DFT results

| Crystal | Symmetry | Method | Remark | Result | lab value |
|---|---|---|---|---|---|
| AgAlBr3Cl | P1, No. 1 | HSE06 | - | theoretical smallest direct band-gap energy Eg,dir 4.70 eV; theoretical SOC-corrected band gap 4.57 eV | - |
| Cs2Mg3VF12 | C2/m | r2SCAN+U | - | theoretical smallest direct band-gap energy Eg,dir 1.52 eV | - |
| CuPtO4 | P2_1/c, No. 14 | HSE06 | - | theoretical smallest direct band-gap energy Eg,dir 0.23 eV | - |
| NaLi2Bi | Fm-3m, No. 225 | HSE06 | - | theoretical smallest direct band-gap energy Eg,dir 1.06 eV; theoretical SOC-corrected band gap 0.20 eV; theoretical direct band gap with SOC 0.44 eV | - |
| Ba2SrZn3F12 | R-3m | HSE06 | - | theoretical smallest direct band-gap energy Eg,dir 7.00 eV; theoretical SOC-corrected band gap 6.99 eV | - |
| Cs2PbAs2S6 | P-3m1, No. 164 | HSE06 | - | theoretical smallest direct band-gap energy Eg,dir 0.41 eV; theoretical SOC-corrected band gap 0.43 eV; theoretical direct band gap with SOC 0.43 eV | - |
| MgS | P6_3/m, No. 176 | HSE06 | - | theoretical smallest direct band-gap energy Eg,dir 4.69 eV; theoretical SOC-corrected band gap 4.67 eV | - |
| CsLi6IrO6 | R-3m, No. 166 | r²SCAN | - | theoretical smallest direct band-gap energy Eg,dir 0.39 eV; theoretical SOC-corrected band gap 0.38 eV | - |
| Eu2BrClF2 | P4mm, No. 99 | HSE06 | - | theoretical smallest direct band-gap energy Eg,dir 3.23 eV | - |
| C10H22O4SeSn2 | P-1, No. 2 | HSE06 | - | theoretical smallest direct band-gap energy Eg,dir 4.99 eV; theoretical SOC-corrected band gap 4.99 eV; theoretical direct band gap with SOC 4.99 eV | - |
| PbSe2 | I4/mcm, No. 140 | HSE06 | - | theoretical smallest direct band-gap energy Eg,dir 0.73 eV; theoretical SOC-corrected band gap 0.00 eV | - |
| FrLiCdTe2 | I-4m2, No. 119 | r2SCAN+rVV10 | - | theoretical smallest direct band-gap energy Eg,dir 1.93 eV; theoretical SOC-corrected band gap 1.65 eV; theoretical direct band gap with SOC 1.65 eV | - |
| Chevrel-phase MgMo3Se4 | P-1, No. 2 | HSE06 | - | theoretical smallest direct band-gap energy Eg,dir 2.05 eV; theoretical SOC-corrected band gap 1.91 eV | - |
| PbNiIn2O6 | R3 | HSE06 | - | theoretical smallest direct band-gap energy Eg,dir 1.67 eV; theoretical SOC-corrected band gap 1.68 eV | - |
| TlB3O6 | C2, No. 5 | HSE06 | - | theoretical smallest direct band-gap energy Eg,dir 3.60 eV; theoretical SOC-corrected band gap 3.27 eV; theoretical direct band gap with SOC 3.62 eV | - |
| MgP2O6 | C2/c, No. 15 | HSE06 | - | theoretical smallest direct band-gap energy Eg,dir 7.88 eV; theoretical SOC-corrected band gap 7.74 eV | - |
| Li2YbGeOS3 | Cm | HSE06 | - | theoretical smallest direct band-gap energy Eg,dir 2.40 eV; theoretical SOC-corrected band gap 1.79 eV; theoretical direct band gap with SOC 1.81 eV | - |
| KEuPS4 | Pnma | HSE06 | - | theoretical smallest direct band-gap energy Eg,dir 2.24 eV | - |
| Na3Ca2US6 | C2/m, No. 12 | HSE06 | - | theoretical smallest direct band-gap energy Eg,dir 3.01 eV | - |
| TlSnHF6 | P1, No. 1 | HSE06 | - | theoretical smallest direct band-gap energy Eg,dir 5.75 eV; theoretical SOC-corrected band gap 5.44 eV; theoretical direct band gap with SOC 5.69 eV | - |
| SrTcO3 | Imma, No. 74 | HSE06 | - | theoretical smallest direct band-gap energy Eg,dir 2.67 eV | - |
| GdTbCu2O2Te2 | P4mm, No. 99 | r²SCAN | 4f levels left out | theoretical smallest direct band-gap energy Eg,dir 1.61 eV; theoretical SOC-corrected band gap 1.39 eV | - |
| B-Ta2O5 | - | GW (G0W0@r2SCAN) | - | theoretical smallest direct band-gap energy Eg,dir 5.16 eV; VBM quasiparticle weight Z 0.75; quasiparticle weight at the conduction band minimum 0.81; theoretical SOC-corrected band gap 4.96 eV; theoretical direct band gap with SOC 5.14 eV | Ta2O5 (Amm2): band gap = 4.0 eV (powder, diffuse reflectance); Ta2O5 (phase not stated): band gap = 3.9 eV |
| scheelite-type NH4ReO4 | - | HSE06 | - | theoretical smallest direct band-gap energy Eg,dir 5.73 eV; theoretical SOC-corrected band gap 5.69 eV; theoretical direct band gap with SOC 5.69 eV | - |